Computed values

Crystal & Space group & Case & Method & Result & measured \\
\hline
tetragonal LaC2 & I4/mmm & at 12 GPa & DFT (PBEsol) & lattice constant a 3.746 Å; lattice constant c 6.388 Å; density 6.036 g/cm³; mean distance to the nearest neighbour 1.709 Å; shortest distance from C to its first shell of neighbours 1.290 Å; longest distance from C to its first shell of neighbours 1.290 Å & LaC2 (body-centred tetragonal, I4/mmm) at ambient pressure: a = 3.94, c = 6.572 Å; LaC2 (tetragonal, I4/mmm) at ambient pressure: density 5.29 g/cm³ (298 K) \\
ScGaN2 & P3m1 & -1.5% biaxial strain in the (0001) plane & DFT (PBEsol) & lattice constant a 3.308 Å; lattice constant c 5.312 Å; density 4.707 g/cm³; mean distance to the nearest neighbour 1.976 Å; shortest distance from Ga to its first shell of neighbours 1.945 Å; longest distance from Ga to its first shell of neighbours 1.994 Å & - \\
ordered Sc$_{0.5}$In$_{0.5}$N & R$\bar{3}$m & - & DFT (PBEsol) & lattice constant a 3.252 Å; lattice constant c 15.57 Å; density 6.561 g/cm³; mean distance to the nearest neighbour 2.264 Å & - \\
zinc blende BP & F$\bar{4}$3m & under an applied pressure of 3 GPa & DFT (PBEsol) & lattice constant a 4.495 Å; density 3.055 g/cm³; mean distance to the nearest neighbour 1.947 Å; shortest distance from B to its first shell of neighbours 1.947 Å; longest distance from B to its first shell of neighbours 1.947 Å; change in volume -1.702 % & BP (sphalerite, F-43m) at ambient pressure: density 2.97 g/cm³ (theoretical (X-ray) density); BP (zinc blende, F-43m) at ambient pressure: a = 4.538 Å (single crystal, 100 K, single-crystal XRD) \\